First-principles data

HfSSe [P2/m, #10] by rev-vdW-DF2 (remark: without LO-TO splitting) -> highest Γ-point phonon frequency 308 cm⁻¹
CdZnS2 [P3m1], P3m1 order with 25% unlike pairs by PBE -> volume per atom 23 Å^3/atom
rock-salt ZrN, pressure: 10 GPa by CHGNet 0.3.0 (machine-learned potential) -> volume per atom 12 Å^3/atom; vs experimental value: ZrN (Fm-3m) at ambient pressure: volume 11.99 Å³/atom (diffraction)
ordered GeSe0.25S1.75, sheet by r²SCAN (remark: doubtful) -> electron affinity χ 5.6 eV
VAsO5 [P-1], +2% biaxial strain in the (001) plane by PBE+D3(BJ) -> volume per atom 16 Å^3/atom; vs experimental value: unstrained VAsO5 (P21/c): volume 11.92 Å³/atom (298 K, diffraction)
Li2PbNAs [P4/mmm], -0.5% biaxial strain in the (001) plane by optB88-vdW (remark: without LO-TO splitting) -> highest Γ-point phonon frequency 524 cm⁻¹
AuLiGa2 [Fm-3m, #225] by MACE-MPA-0 (machine-learned potential) -> formation energy from the elements -0.3 eV atom⁻¹
ScZnInO4 [R3m, #160] by PBE -> volume per atom 13 Å^3/atom
SrCd2Si2 [P-3m1, #164] by PBEsol -> formation energy from the elements 0.0 eV atom⁻¹
3R-LiTiS2 [R-3m] by r²SCAN -> N(E) within ~0.2 eV of EF 0.341 states/eV per atom, Fermi-surface average of vF 2.940 10⁵ m/s, spin polarisation of the electronic states near the Fermi level 51.90 %
SrYGaO4 [I4mm, #107], pressure: 12 GPa by PBE (remark: doubtful) -> harmonic average of the effective mass of holes over crystal directions 1.401 m_0
GaVGe2 [P63mc, #186] by r²SCAN -> formation energy from the elements 0.4 eV atom⁻¹